DFT results

Q: What does PET-OMAD-S (machine-learned potential) give for monoclinic ZrSe₂ [P2₁/c, No. 14]?
A: The bulk modulus B is 57 GPa.

Q: What does GGA-PBEsol give for rhombohedral FeGaO₃ [R32, No. 155]?
A: The bulk modulus B is 203 GPa.
In experiments on FeGaO3 (R3c), the bulk modulus is 223 GPa (powder, synchrotron X-ray diffraction in a diamond anvil cell).

Q: What does MACE-MPA-0 (machine-learned potential) give for rhombohedral RbSn₂Sb₃O₁₂ [R-3, No. 148]?
A: The bulk modulus B is 29 GPa.

Task: estimate the PW91 result for L12 Ni3Fe [Pm-3m].
Answer: bulk modulus B 196 GPa

Q: What does SevenNet-l3i5 (machine-learned potential) give for HfSnSi2O8 [I-4m2]?
A: The bulk modulus B is 201 GPa.

Q: What does r²SCAN give for ScCu2GaO4 [P-3m1]?
A: The bulk modulus B is 159 GPa.

Q: What does GGA-PBEsol give for B2 RuSi?
A: The bulk modulus B is 278 GPa.

Task: estimate the PET-MAD-S 1.6+D3(BJ) (machine-learned potential) result for hexagonal Al₂SeS [P-6m2, No. 187].
Answer: bulk modulus B 25 GPa

Task: estimate the SevenNet-l3i5 (machine-learned potential) result for cubic CdHgV₄O₈ [F-43m, No. 216] (remark: not the ground state).
Answer: bulk modulus B 154 GPa

Q: What does vdW-DF-cx give for trigonal HfTe₂ [P-3m1, No. 164]?
A: The bulk modulus B is 36 GPa.

Task: estimate the GFN1-xTB (tight binding) result for monoclinic W₂Mo₂S₇Se [Pm, No. 6].
Answer: bulk modulus B 56 GPa

Q: What does GGA-PBEsol give for rocksalt CsCl?
A: The bulk modulus B is 15 GPa.
When CsCl (cesium chloride, Pm-3m) is measured, the bulk modulus is 18.27 GPa (single crystal, from stiffness constants).

Task: estimate the SevenNet-0+D3(BJ) (machine-learned potential) result for rhombohedral GeSi₆C₇ [R3m, No. 160].
Answer: bulk modulus B 217 GPa

Task: estimate the MACE-MPA-0 (machine-learned potential) result for orthorhombic ZrNbC₂ [Pmmn, No. 59].
Answer: bulk modulus B 297 GPa

Task: estimate the MACE-MPA-0 (machine-learned potential) result for tetragonal Zr₂Ir₃Pt₃B₂ [P4mm, No. 99] (remark: doubtful: it relaxed to a cell whose proportions differ from the given one's by over 8%).
Answer: bulk modulus B 223 GPa

Q: What does GGA-PBEsol give for cubic HfCoSi [F-43m, No. 216]?
A: The bulk modulus B is 166 GPa.

Task: estimate the revPBE result for Ag3Cl2Br [Immm].
Answer: bulk modulus B 30 GPa

Task: estimate the r²SCAN result for orthorhombic In₄P₃Sb [Amm2, No. 38].
Answer: bulk modulus B 60 GPa

Q: What does PET-OMat-S (machine-learned potential) give for ZrTaCu2 [Pmma]?
A: The bulk modulus B is 142 GPa.

Q: What does PET-MAD-S 1.6 (machine-learned potential) give for TaNbC2 [P-3m1]?
A: The bulk modulus B is 240 GPa.

Q: What does SevenNet-l3i5 (machine-learned potential) give for Ge3N4 [I-43d]?
A: The bulk modulus B is 182 GPa.
When Ge3N4 (Fd-3m) is measured, the bulk modulus is 322 GPa (laser ultrasonics).

Q: What does PET-OMat-S (machine-learned potential) give for tetragonal CoPdNi₂ [I-4m2, No. 119]?
A: The bulk modulus B is 172 GPa.

Q: What does GFN1-xTB (tight binding) give for orthorhombic Ga₃Al₃NP₅ [Pmm2, No. 25]?
A: The bulk modulus B is 72 GPa.

Q: What does GFN1-xTB (tight binding) give for SnGe [P3m1]?
A: The bulk modulus B is 59 GPa.